DFT results

Task: estimate the DFT-PBEsol result for PdPtSe4 in P21/c, monoclinic (+0.8% axial strain in the [001] direction).
Answer: average volume per atom 22 Å3/atom

As measured, CaF2 (Fm-3m) has a volume of 13.59 Å³/atom (diffraction).
Q: What does SCAN give for calcium fluoride in Fm-3m, cubic?
A: The average volume per atom is 13 Å3/atom.

Task: estimate the DFT-PBEsol result for PdNi3 in Fm-3m, cubic (at 5 GPa).
Answer: average volume per atom 11 Å3/atom

Task: estimate the SevenNet-l3i5 (machine-learned potential) result for Ag2CoRu in Fm-3m, cubic.
Answer: average volume per atom 15 Å3/atom

Task: estimate the DFT-PBE result for In4P2AsSb in I-42m.
Answer: average volume per atom 30 Å3/atom

Task: estimate the PET-OMAD-S (machine-learned potential) result for SnSi6C7 in R3m, rhombohedral.
Answer: average volume per atom 11 Å3/atom

Task: estimate the DFT-r2SCAN result for Si3GeN4SeO in P1, triclinic.
Answer: average volume per atom 13 Å3/atom

Q: What does DFT-r2SCAN give for TiNbCN in R3m?
A: The average volume per atom is 10 Å3/atom.

Q: What does DFT (LDA) give for ordered NiGe0.25Si0.75 in Pm, monoclinic ((001) biaxial strain, ε = +2.4%)?
A: The average volume per atom is 12 Å3/atom.

Task: estimate the rev-vdW-DF2 result for ordered Hf0.25Zr0.5Ti0.25Se2 in P2/m, monoclinic.
Answer: average volume per atom 24 Å3/atom

Q: What does DFT-PBEsol give for Sc2O2Se in I4/mmm (at 9 GPa)?
A: The average volume per atom is 13 Å3/atom.

Task: estimate the DFT-PBE result for ordered In0.5GaAl0.5O3 in Cm, monoclinic.
Answer: average volume per atom 12 Å3/atom